Task: estimate the PET-MAD-S 1.6 (machine-learned potential) result for HfTi3Si8 (space group Amm2).
Answer: average volume per atom 14.6 Å³ per atom

Task: estimate the rev-vdW-DF2 result for TaSnTe4 (space group P2/m).
Answer: average volume per atom 31.8 Å³ per atom

Q: What does PBEsol give for Co (space group Fm-3m)?
A: The average volume per atom is 10.4 Å³ per atom.
As measured, it has a volume of 11.13 Å³/atom (291 K, diffraction).

Q: What does MACE-MPA-0 (machine-learned potential) give for SiO2 (space group Ima2)?
A: The average volume per atom is 18.6 Å³ per atom.
When SiO2 (P3221) is measured, the volume is 12.57 Å³/atom (diffraction).

Task: estimate the SCAN result for BaO2 (space group Pnma).
Answer: average volume per atom 16.6 Å³ per atom
Measurements on BaO2 (I4/mmm) find a volume of 16.33 Å³/atom (diffraction).

Q: What does PBEsol give for rutile TiO2 (space group P42/mnm)?
A: The average volume per atom is 10.3 Å³ per atom.
In the lab, TiO2 (P42/mnm) shows a volume of 10.40 Å³/atom (diffraction).

Q: What does rigid-ion Morse (force field) give for ZrTi3O8 (space group C2/m) (-2% biaxial strain in the (001) plane)?
A: The average volume per atom is 10.8 Å³ per atom.

Task: estimate the PBEsol result for GaAlP2 (space group P-4m2) (at 1.5 GPa).
Answer: average volume per atom 20.0 Å³ per atom